compound & space group & case & measured & method & remark & result \\
\hline
Sr$_3$SiSe & P3m1 & at 4 GPa & - & DFT (PBEsol) & doubtful & m$_h$* (harmonic average over directions) 0.317 m₀ \\
TiGeO$_4$ & Cmmm & - & - & DFT (PBE) & doubtful & average ε$_∞$ 6.029; direction-averaged n(0) 2.455 \\
ordered Cd$_{0.25}$Zn$_{0.75}$Te & P3m1 & +0.5% uniaxial strain along [0001] & - & DFT (PBE) & - & average lateral strain -0.117 % \\
Cd$_3$Se$_2$Te & P3m1 & +1.5% uniaxial strain along [0001] & - & DFT (PBEsol) & - & volume per atom 30.3 Å³/atom \\
Co$_2$HfSi$_2$ & I4/mmm & - & - & DFT-LDA & - & calculated bandgap energy 0.00 eV \\
TiSnS$_4$ & I-4 & -3% uniaxial strain along [001] & - & HSE03 & - & calculated E$_g$ (direct) 2.154 eV \\
gallium phosphide & R-3m & -1% biaxial strain in the (11-20) plane & unstrained GaP (F-43m): volume = 20.24 Å³/atom (diffraction) & DFT (PBEsol) & - & volume per atom 19.9 Å³/atom \\
ScLa2InO6 & R3 & - & - & DFT-LDA & - & calculated bandgap energy 4.15 eV \\
BaNiOSe & Cmcm & +1% uniaxial strain along [100] & - & DFT (PBE) & - & lattice constant a 4.146 Å; b-axis length 12.74 Å; unit-cell edge length c 6.239 Å; D$_{calc}$ 5.865 g/cm^3; mean NN distance 2.288 Å; minimum first-shell distance around Se 2.361 Å \\
EuCuC4 & I4/mmm & - & - & PBE+U & - & maximum atom-resolved spin moment 6.800 μB \\
ordered Cd$_{0.5}$Zn$_{0.5}$Te & P-4m2 & -0.8% uniaxial strain along [001] & - & MS2 & - & m$_h$* (harmonic average over directions) 0.205 m₀; strain-induced change in total energy 0.217 meV per atom; uniaxial normal stress (compression negative) -0.259 GPa \\
IrCu$_5$ & R-3m & - & - & MACE-MPA-0 (machine-learned potential) & - & stiffness matrix element C11 266.5 GPa; stiffness matrix element C12 123.4 GPa; stiffness matrix element C13 20.20 GPa; stiffness matrix element C33 318.3 GPa; stiffness matrix element C44 -32.97 GPa \\
GaB$_4$P$_5$ & Cm & -1.2% biaxial strain in the (001) plane & - & LAK & - & conduction-band effective mass 0.33 m₀ \\
strontium titanate & Amm2 & -3% uniaxial strain along [001] & unstrained SrTiO3 (Pm-3m): band gap = 3.2 eV (298 K) & B3LYP & - & calculated bandgap energy 3.58 eV \\
KEuPd$_5$Cu$_5$ & Cmm2 & - & - & RPBE+U & doubtful & density of electronic states g(E) within roughly 0.4 eV on either side of the Fermi level 0.419 states/eV per atom; spin polarisation of the electronic states near the Fermi level 12.40 % \\
CuPd$_2$AuSn$_2$ & P-3m1 & - & - & optB88-vdW & doubtful: it includes the strain energy of another functional's geometry & enthalpy of formation -0.18 eV atom⁻¹ \\